First-principles data

HSE06@PBE run on ZnCd3Se2Te2(0 1 0) surface (Cm), 6.6 Å film finished: computed band gap = 2.18 eV
HSE06@PBE run on alpha-cristobalite germanium(IV) oxide(0 0 1) surface, 7.2 Å film finished: computed band gap = 4.08 eV [observed: bulk GeO2 (rutile, P42/mnm): band gap = 4.68 eV (10 K, optical absorption)]
PBEsol run on Zn4Hg2Cd2P4BrCl3 (Fmm2) finished: computed band gap = 1.22 eV
optB88-vdW run on Bi3Cs4Cl3 (Cm) finished: computed band gap = 0.00 eV
HSE06@PBE run on KPd2O3 (R-3m) finished: computed band gap = 1.67 eV
GLLB-SC run on SnSi2Ge3(1 0 0) surface (I-4m2), 8.1 Å film, hydrogen-capped finished: computed band gap = 1.39 eV
PBEsol run on SiGe2N4 (Imma) finished: computed band gap = 2.27 eV
revPBE run on hexagonal niobium disilicide(0001) surface, 17.5 Å film finished: computed band gap = 0.00 eV [observed: bulk NbSi2 (P6222): band gap = 0 eV (a metal, no gap)]
revTPSS run on NaLiSbNbO6 (R3) finished: computed band gap = 2.78 eV
HSE06@PBE run on Mo2S2SeTe (Cm) finished: computed band gap = 0.94 eV
HSE06 run on SnSSe (Cm), sheet, 1 layer finished: computed band gap = 1.65 eV [observed: SnSSe (alloy, P-3m1): band gap = 1.59 eV (nanostructure, diffuse reflectance)]
HSE06 run on InAlPAs (R3m), (11-20) surface, 12.4 Å film finished: computed band gap = 1.70 eV
PBE run on rhombohedral perovskite lanthanum aluminium oxide finished: computed band gap = 4.05 eV [observed: band gap = 5.6 eV (perovskite)]
HSEsol run on SiGe(0 0 1) surface (Pnma), 6.8 Å film, hydrogen-capped finished: computed band gap = 1.53 eV [observed: Si0.5Ge0.5 (alloy, amorphous): optical gap = 1.45 eV (film, hydrogenated a-Si,Ge:H, about 50 at.% Ge, glow discharge, Tauc plot)]
HSE03 run on CdBaOSe (Pm) finished: computed band gap = 1.07 eV
r²SCAN run on Li4NH (I41/a), (110) surface, 5.1 Å film finished: computed band gap = 1.94 eV